Calculated properties

We ran PBE+D3(BJ) on Mg3SnO4 (space group Cmmm) and found that its formation energy per atom is -2.22 eV per atom.

When sodium metagallate (space group #156) is calculated with PBE+D3 (remark: doubtful: it includes the strain energy of another functional's geometry), the formation energy per atom is -1.66 eV per atom.

When ordered Ta0.5Nb0.5W (space group #47) is calculated with WC, the formation energy per atom is -0.06 eV per atom.

When Ti3Si3N8 (space group #146) is calculated with PET-OMat-S (machine-learned potential), the formation energy per atom is -1.10 eV per atom.

We ran LDA on MoNiCu (space group #156) (remark: doubtful: it includes the strain energy of another functional's geometry) and found that its formation energy per atom is 0.26 eV per atom.

We ran PBEsol on ordered VNiGe0.25Si0.75 (space group #6) and found that its formation energy per atom is -0.58 eV per atom.

We ran MACE-MPA-0 (machine-learned potential) on Cd6SSe4Te (space group #156) and found that its formation energy per atom is -0.60 eV per atom.

When ilmenite-type magnesium titanium trioxide is calculated with PBEsol, the formation energy per atom is -3.08 eV per atom. Experiment gives MgTiO3 (R-3) a formation enthalpy of -1570 kJ/mol (298 K, Kubaschewski's thermochemical tables).

We ran SevenNet-0 (machine-learned potential) on ordered Ti2Ga0.5Al0.5C (space group #187) and found that its formation energy per atom is -0.82 eV per atom.

When NaAsF4 (space group #65) is calculated with PBE (remark: doubtful: it includes the strain energy of another functional's geometry), the formation energy per atom is -2.24 eV per atom.

When CuCdZn4O6 (space group #146) is calculated with LDA, the formation energy per atom is -1.41 eV per atom.

When KAu3S2 (space group #12) is calculated with PBE+D3 (remark: doubtful: it includes the strain energy of another functional's geometry), the formation energy per atom is -0.26 eV per atom.

When HgSiO3 (space group #12) is calculated with PBE+D3(BJ), the formation energy per atom is -1.65 eV per atom.

We ran PET-OMat-S+D3(BJ) (machine-learned potential) on Cs3Cl2Br (space group #71) and found that its formation energy per atom is -2.16 eV per atom.

We ran PBE on ordered Sc0.875Ga0.125N (space group #10) and found that its formation energy per atom is -1.65 eV per atom.

We ran PBEsol on W2CuAl5 (space group P4/mmm) (remark: doubtful: it includes the strain energy of another functional's geometry) and found that its formation energy per atom is -0.13 eV per atom.

We ran optB88-vdW on RuCuAl4 (space group #97) and found that its formation energy per atom is -0.35 eV per atom.

When Zn2InAl3O8 (space group Cm) is calculated with PBE, the formation energy per atom is -2.26 eV per atom.

We ran PET-MAD-S 1.6 (machine-learned potential) on ordered Hf0.5Zr0.5N (space group #156) and found that its formation energy per atom is -1.95 eV per atom.

When Fe7Co4Ni3 (space group #6) is calculated with TPSS (remark: doubtful: it includes the strain energy of another functional's geometry), the formation energy per atom is 0.01 eV per atom.

We ran r²SCAN on GaAl2Sb2As (space group Imm2) and found that its formation energy per atom is -0.33 eV per atom.

When NbW3Se6Te2 (space group #6) is calculated with PBE (remark: doubtful: it includes the strain energy of another functional's geometry), the formation energy per atom is -0.45 eV per atom.

When MgGe2HfO5 (space group #156) is calculated with r2SCAN+rVV10, the formation energy per atom is -2.08 eV per atom.

When Mo3SnS8 (space group #25) is calculated with LDA (remark: doubtful: it includes the strain energy of another functional's geometry), the formation energy per atom is -0.90 eV per atom.

We ran r2SCAN+D4 on BiSbSe3 (space group #62) and found that its formation energy per atom is -0.36 eV per atom.

We ran PET-OMAD-S (machine-learned potential) on TlAlPAs (space group #156) and found that its formation energy per atom is -0.09 eV per atom.

We ran vdW-DF-C09 on ZrPtS4 (space group #10) (remark: doubtful: it includes the strain energy of another functional's geometry) and found that its formation energy per atom is -1.13 eV per atom.

When Ni3Au2Ag3Sn4 (space group #10) is calculated with PBE, the formation energy per atom is -0.02 eV per atom.

When Ge2S3Se (space group P3m1) is calculated with PET-OMAD-S (machine-learned potential) (remark: doubtful: it includes the strain energy of another functional's geometry), the formation energy per atom is -0.25 eV per atom.

We ran PBE on a sheet of TaWSe4 and found that its formation energy per atom is -0.67 eV per atom.

We ran SevenNet-l3i5 (machine-learned potential) on WAl3 (space group #139) and found that its formation energy per atom is -0.24 eV per atom.

We ran r²SCAN on Bi2Os2O7 pyrochlore and found that its formation energy per atom is -1.14 eV per atom.